BiAsO4 (P21/c): theory against experiment

### Volume
| source | value | notes |
|---|---|---|
| experiment | 13.35 Å³/atom | diffraction |
| r²SCAN | 13.49 Å³/atom | calculated |
| r2SCAN+rVV10 | 13.27 Å³/atom | calculated |
| HSE06 | 13.68 Å³/atom | calculated |
| SevenNet-0 (machine-learned potential) | 14.05 Å³/atom | calculated |
| PBEsol | 13.38 Å³/atom | calculated |
| PBE+D4 | 13.79 Å³/atom | calculated |

### Density
| source | value | notes |
|---|---|---|
| experiment | 7.14 g/cm³ | monoclinic, 298 K |
| experiment | 6.86 g/cm³ | rooseveltite, monazite type |
| experiment | 7.01 g/cm³ | rooseveltite |
| experiment | 7.21 g/cm³ | rooseveltite, monazite type, from X-ray cell |
| r2SCAN+rVV10 | 7.26 g/cm³ | calculated |
| r²SCAN | 7.14 g/cm³ | calculated |
| PBEsol | 7.157 g/cm³ | calculated |
| HSE06 | 7.04 g/cm³ | calculated |